Simulation summary

RuTi₆As (Pm-3, no. 200) | DFT-r2SCAN (remark: the magnetic order is undecided) | maximum atomic magnetic moment μ_max 0.10 μB | μ_0M_s 0.08 T | magnitude of the spin polarisation of the Fermi-level density of states 13 % | energy gain of the FM state over the most stable alternative spin configuration 0.0 meV per magnetic atom
AcSrO₂I (Cmcm, no. 63) | DFT-HSE06 | V/N 26.1 Å³ per atom
PtSnSe (Pca21) | DFT-HSE06 | ΔEf -0.69 eV/atom
BaCoRuP2 (I-4m2) | r2SCAN+rVV10 | bandwidth of hyperbolic dispersion 0.00 eV | C*ab 5 | lightness L* 71 | color coordinate a* 1 | CIE 1976 colour parameter b* 5 | lowest plasma energy Ep over electric-field directions 2.22 eV
YAuO2 (R-3m) | DFT-r2SCAN | effective mass of electrons 0.44 m_0
Fe₂Ca₂N₃ (C2/m, no. 12) | DFT-r2SCAN | ΔEf -0.73 eV/atom
RbSbO₂ (C2/c, no. 15) | r2SCAN, averaged at 300 K | average hole effective mass 2.94 m_0
HgAgLiI₄ (I-4, no. 82) | DFT-r2SCAN | electronic part of the relative permittivity at the r²SCAN level 4.57
ordered Sr₀.₅Ca₀.₅I₀.₅Cl₁.₅ (P2₁, no. 4) | r2SCAN+rVV10 | net magnetic moment μ 0.00 Bohr magnetons per atom
LiCa4Sb2N (I-4m2) | DFT-r2SCAN | mass density 3.72 g/cc | energy above the lowest-energy combination of other phases 56 meV per atom | atomisation energy per atom 3.65 eV/atom
ZnBaB₂O₅ (C2, no. 5) | r2SCAN+rVV10 | mass density 4.36 g/cc | atomisation energy per atom 6.06 eV/atom
K2Pd(CN)4 (C2/m) | DFT-HSE06 (remark: without LO-TO splitting) | highest optical phonon frequency at Γ 2264 cm^-1
MoAs2Te2 (P3m1) | r2SCAN+rVV10 | V/N 25.8 Å³ per atom
Na2LiAu (Cmme) | DFT-r2SCAN | V/N 26.0 Å³ per atom
Re₂Bi₄O₁₃ (P2₁/c, no. 14) | a learned potential, harmonic, on a structure that the potential relaxed and DFT didn't | lowest zone-center optical phonon frequency (MLIP, imaginary shown as negative) -71 cm^-1 | ML-potential frequency of the top Gamma-point phonon excluding the LO shift 980 cm^-1 | lowest vibrational wavenumber among modes that double the unit cell (machine-learned force field, negative when imaginary) -66 cm^-1 | most negative phonon frequency (MLIP, 0 if no imaginary modes) -71 cm^-1 | phonon ω_max (MLIP) 981 cm^-1
half-Heusler ScAuSn (F-43m) | r2SCAN+rVV10 | V/N 22.2 Å³ per atom [lab value: volume = 22.04 Å³/atom (diffraction)]
Bi₃CsS₅ (Pnma, no. 62) | r2SCAN, of the electrons alone, at long wavelengths | refractive index anisotropy (Δn) 0.490 | optical index n 2.941
Li2Ca2(CO3)3 (P1) | DFT-r2SCAN | V/N 11.3 Å³ per atom
NaCa4(BO3)3 (Ama2) | DFT-r2SCAN | mass density 3.09 g/cc | energy above the lowest-energy combination of other phases 3 meV per atom | atomisation energy per atom 6.16 eV/atom [lab value: density = 3.056 g/cm³ (polycrystal, X-ray density, powder X-ray diffraction)]
VTlTeO₅ (Cc, no. 9) | DD-r2SCANH with spin-orbit coupling | energy by which the lowest direct gap exceeds the band gap with the DD-r2SCANH functional 0.00 eV
ThSi2-type BaGe₂ | r2SCAN, for the best-conducting or the mean polarisation (remark: above a zero of ε1 at 0.59 eV that is too damped to count) | lowest plasmon energy (best-conducting or mean polarization) 11.73 eV
MgKAs (F-43m, no. 216) | DFT-HSE06 | calculated energy gap 1.35 eV
PtCoO₂ (P6₃/mmc, no. 194) | r2SCAN, from the optical spectrum | plasma frequency ωp of the free electrons 4.78 eV
rhombohedral KIO₃ (R3m, no. 160) | r2SCAN, for one domain at 0 K | unsigned longitudinal piezoelectric modulus d in the c direction 63.3 pC/N
ordered Cs₀.₅Na₀.₅AcO₂ (P3m1, no. 156) | DFT-r2SCAN | optical dielectric constant 3.62 | lowest optical phonon frequency at Γ 24 cm^-1 | highest phonon frequency at Γ with the non-analytical term correction 452 cm^-1 | average polar-mode frequency ⟨ω⟩ 122 cm^-1 | ionic contribution to the static dielectric constant 16.7
AgLaSb₂ (P4/nmm, no. 129) | DFT-PBE | V/N 26.9 Å³ per atom
RuZr₅Sb₃ (P6₃/mcm, no. 193) | DFT-r2SCAN | V/N 21.3 Å³ per atom
BeNaN (Cmce, no. 64) | r2SCAN, of the electrons alone, at long wavelengths | optical index n 2.007 | refractive index anisotropy (Δn) 0.103
Bi₃TeS₂ (P-3m1, no. 164) | r2SCAN+rVV10 | mass density 7.54 g/cc | energy above the lowest-energy combination of other phases 36 meV per atom | atomisation energy per atom 3.01 eV/atom | density of states at the Fermi level 0.04 per eV per atom
CsBr₃ (Pnma, no. 62) | DFT-r2SCAN | ΔEf -1.10 eV/atom [lab value: formation enthalpy = -432.6 kJ/mol (298.15 K, National Bureau of Standards evaluation of measurements)]
Be₆Rh₄Sc (P-6m2, no. 187) | DFT-r2SCAN | net magnetic moment μ 0.00 Bohr magnetons per atom
AlZrSi (Cmcm, no. 63) | DFT-r2SCAN | ΔEf -0.61 eV/atom